## wurtzite ZnSe in P63mc, +3% biaxial strain in the (0001) plane
vdW-DF-cx results
ΔE vs. the undeformed cell: 14.45 meV atom⁻¹
mean in-plane stress (negative in compression): 3.221 GPa

## InGaN2 in Cm
GW (G₀W₀@PBE) results
calculated lowest direct bandgap: 1.065 eV
measured: In0.5Ga0.5N (alloy, wurtzite, P63mc): band gap = 1.75 eV (film, 295 K, optical absorption)

## B82 Ni2In, at 6 GPa
PBE results
calculated bandgap: 0.00 eV

## Cd6S3Se2Te in No. 8, uniaxial [010] strain of +1.6%, laterally clamped
PBE results
calculated lowest direct bandgap: 0.471 eV

## KNi2In9 in P6/mmm
PBE results
largest single-site spin moment (m_max): 0.000 μ_B

## CoPdNiSi6 in P3m1
LDA results
calculated bandgap: 0.00 eV

## GaP in No. 166, biaxially strained by +0.75% in the (0001) plane
MACE-MPA-0 (machine-learned potential) results
ΔE vs. the undeformed cell: 1.312 meV atom⁻¹
mean in-plane stress (negative in compression): 1.322 GPa

## bracewellite (HCrO2)
r²SCAN results
calculated density: 4.334 g/cc
average nearest-neighbor distance: 1.387 angstrom
unit cell dimension a: 9.811 angstrom
length of lattice vector b: 2.988 angstrom
unit-cell parameter c: 4.443 angstrom
shortest Cr nearest-neighbor distance: 1.956 angstrom
measured: density = 4.47 g/cm³ (bracewellite, single crystal), a = 9.86 Å (powder, X-ray diffraction, on the paper's own axes)

## TlI, 2D slab, under an in-plane biaxial strain of +6%
LDA results
ionization potential (IP): 5.68 eV

## CrAl5 in No. 182
MACE-MPA-0 (machine-learned potential) results
B_0: 86 GPa

## In3Ga5N8 in No. 156
PET-OMAD-S+D3(BJ) (machine-learned potential) results
E_f: -0.38 eV per atom

## InN, at 1.5 GPa
PBE+D3(BJ) results
remark: without LO-TO splitting
highest-frequency Γ mode without LO–TO splitting: 564 cm⁻¹
measured: InN (F-43m): highest zone-centre phonon = 457 cm⁻¹ (film, Raman scattering)

## TaV2W3 in No. 65, uniaxial [100] strain of +1.5%, laterally clamped
LDA results
N(E) within ~0.2 eV of E_F: 0.770 states/eV per atom
tension-positive uniaxial stress: 5.830 GPa

## Ge3C in P-4m2, -2.4% biaxial strain in the (110) plane
GFN1-xTB (tight binding) results
mean atomic volume: 17.6 Å³ per atom

## bismuthinite (Bi2S3) in Pnma
HSE06 results
calculated bandgap: 2.02 eV
measured: band gap = 1.29 eV (powder, diffuse reflectance)

## ScIn2GaN4 in No. 65
PBE results
effective mass of electrons: 0.11 m₀

## HgPbSe2 in No. 123
PBEsol results
remark: without LO-TO splitting
highest-frequency Γ mode without LO–TO splitting: 127 cm⁻¹

## RuPd2Pt3Si3 in No. 38, at the lattice parameters of RuPd2Ni3Si3
revTPSS results
N(E) within ~0.2 eV of E_F: 0.419 states/eV per atom

## Mn6GaBi in No. 187
PET-OMat-S (machine-learned potential) results
elastic constant C44: 39.80 GPa

## AlBAs2 in No. 160, uniaxial strain ε = +3% along [0001]
PW91 results
calculated lowest direct bandgap: 0.383 eV

## simple cubic Sb, at 4.5 GPa
r²SCAN results
calculated bandgap: 0.00 eV
measured: Sb (amorphous) at ambient pressure: band gap = 0.1 eV

## ZnCdC2O6 in R-3
WC results
remark: doubtful: it includes the strain energy of another functional's geometry
E_f: -1.39 eV per atom

## W2Zr2Se7Te in P3m1, on the lattice of W2Mo2Se7Te
vdW-DF-C09 results
N(E) within ~0.4 eV of E_F: 0.417 states/eV per atom

## Bi2Sb2Se3Te3 in No. 160
PBE+D3 results
calculated bandgap: 0.22 eV

## Cd3Zn3C2Te2 in No. 35, biaxially strained by +1.2% in the (001) plane
PBE results
mean atomic volume: 21.1 Å³ per atom

## InS in No. 58
TPSS results
remark: doubtful: it relaxed to a cell whose proportions differ from the given one's by over 8%
E_f: -0.52 eV per atom
measured: formation enthalpy = -138.1 kJ/mol (298.15 K)

## FePt in R-3m
PET-OMat-S (machine-learned potential) results
E_f: -0.14 eV per atom
measured: FePt (P4/mmm): formation enthalpy = -45.9 kJ/mol (give or take 0.02)

## PdSn4 in No. 68, at the lattice parameters of AuSn4
TPSS results
calculated bandgap: 0.00 eV

## MnFeB8 in No. 10, shear strain of +0.75% between the [100] and [010] directions
PBE results
average nearest-neighbor distance: 1.768 angstrom
min. B–1NN distance: 1.706 angstrom
maximum distance from B to its first-shell neighbors: 2.147 angstrom

## Sn2Ge3Si3 in No. 8, uniaxial strain ε = +2% along [100]
HSE06@PBE results
calculated lowest direct bandgap: 0.757 eV

## Sn3Ge2Pb in No. 44
PBEsol results
calculated density: 6.249 g/cc
average nearest-neighbor distance: 2.693 angstrom
unit cell dimension a: 4.434 angstrom
length of lattice vector b: 13.39 angstrom
unit-cell parameter c: 6.345 angstrom
average nearest-neighbor distance at the 4-coordinate Pb site: 2.792 angstrom

## Sn2BiTaO6 in No. 148
PBE results
Debye temperature derived from elastic moduli: 285.5 K